* cubic diamond (C), (110) face, 6.3 Å thick hydrogen-passivated film: PBEsol VBM depth below vacuum 3.33 eV
* CuPt-type InAlP2(11-20) slab, film thickness 10.1 Å: PBEsol (remark: doubtful: it includes the strain energy of another functional's geometry) surface energy σ 0.79 J m⁻²
* Ge3Si2C (Imm2), neutral Ge vacancy defect (next to 4 Si), 30-atom cell, chemical potentials of the pure elements: PBEsol (remark: doubtful) defect formation energy 0.83 eV
* LiFe6Si2Ge2 (R3m): PET-OMat-S (machine-learned potential) volume 12.3 Å³ per atom
* InGaAlAs3 (Cm): PBE+D3 direction-averaged hole mass m_h (harmonic mean) 0.082 mₑ
* black orthorhombic CsPbI3: PBE formation energy from the elements -1.19 eV atom⁻¹; vs measured: formation enthalpy -538.9 kJ/mol (solution calorimetry in DMSO)
* TaP (P-6m2), (11-20) surface, 11.6 Å film: r2SCAN vacuum work function 4.17 eV
* B1 PbS(001) slab, film thickness 8.9 Å: PBEsol surface energy σ 0.31 J m⁻²
* InAlAs2 (P3m1), (11-20) surface, 10.4 Å film: HSEsol theoretical E_gap 1.82 eV
* RuPd4AlI2 (I4/mmm), sheet, 2 layers: PBE+D3(BJ) vacuum work function 4.72 eV
* Pt2CuAl6 (P-3m1), (10-10) surface, 10.8 Å film: PBEsol (remark: doubtful: it includes the strain energy of another functional's geometry) surface energy σ 1.70 J m⁻²
* Al2NP (P3m1), (11-20) surface, 3.5 Å film: HSEsol theoretical E_gap 3.52 eV
* NiCu2 (I4/mmm), (001) surface, 5.3 Å film: PBEsol theoretical E_gap 0.00 eV
* Nb6AsP5(010) slab (Imm2), film thickness 10.0 Å: PBEsol vacuum work function 4.66 eV
* NbC (F-43m), neutral H interstitial defect, 32-site supercell: PBE average DOS within approximately ±0.4 eV of the Fermi level 0.472 states/eV per atom
* Nb2CN(11-20) slab (P3m1), film thickness 9.8 Å: PBE average DOS within approximately ±0.2 eV of the Fermi level 0.564 states/eV per atom
* BeBrCl (Ima2): r2SCAN+D3(BJ) (remark: doubtful: it includes the strain energy of another functional's geometry) energy of mixing ΔE_mix (reference states: BeCl2 and BeBr2, both in space group Ibam) 2.297 meV atom⁻¹
* zinc-blende GaP (F-43m): HSE06@PBE theoretical E_gap 2.26 eV; vs measured: band gap 2.26 eV (300 K)
* NaAg3F4 (Pm-3m): PBEsol (remark: doubtful) average DOS within approximately ±0.4 eV of the Fermi level 0.104 states/eV per atom
* WP2 (C2/m): PET-MAD-S 1.6 (machine-learned potential) volume 14.7 Å³ per atom; vs measured: volume 14.60 Å³/atom (diffraction)
* InScSe3 (P63/mmc), (11-20) surface, 8.6 Å film: PBE (remark: doubtful: it includes the strain energy of another functional's geometry) surface energy σ 0.13 J m⁻²
* SnCuO2 (P4mm): PBE+D3(BJ) formation energy from the elements -0.78 eV atom⁻¹
* GeSnC2 (R3m), (11-20) surface, 3.4 Å film: PBE vacuum work function 4.12 eV
* orthorhombic BaI2 (Pnma), (001) surface, 21.1 Å film: SevenNet-0 (machine-learned potential) surface energy σ 0.08 J m⁻²
* ScAl3O6 (R3): PBEsol elastic stiffness coefficient c44 117.1 GPa, ω_max(Γ) of the simulation cell 709.6 cm⁻¹, Hill-averaged Poisson ratio 0.268, longitudinal sound velocity v_l (polycrystalline) 9.749 km s⁻¹, transverse wave speed c_T in a polycrystalline solid 5.486 km s⁻¹, θ_D from the mean sound velocity 865.9 K
* MoS2 (Cm): PBE+D3(BJ) volume 17.2 Å³ per atom; vs measured: MoS2 (R3m): volume 17.68 Å³/atom (diffraction)
* LiMg2Sn (Cm): LDA formation energy from the elements -0.17 eV atom⁻¹
* Al5InGa2Te3Se5 (Pm): LDA (remark: doubtful: it includes the strain energy of another functional's geometry) energy of mixing ΔE_mix (reference states: In6Ga2Te3Se5 and Al6Ga2Te3Se5, both in space group Pm) -3.338 meV atom⁻¹
* Sc2InGa2N5 (R3m), Cd substituting for Ga (site 2 of 2), 1 in 8: r2SCAN ΔE_sub 2.93 eV
* Hf3ZrC3N (Pmmm), neutral C vacancy defect (next to 4 Hf and 2 Zr), 32-site supercell: PBE average DOS within approximately ±0.4 eV of the Fermi level 0.194 states/eV per atom
* antifluorite Mg2Sn (Fm-3m), (111) surface, 3.9 Å film: r2SCAN+rVV10 theoretical direct gap E_g,dir 1.056 eV; vs measured: bulk Mg2Sn (Fm-3m): smallest direct gap 1.2 eV
* La2NiS4 (I4/mmm): PBE frequency of the lowest Γ-point optical mode (negative values denote imaginary frequencies) 59.91 cm⁻¹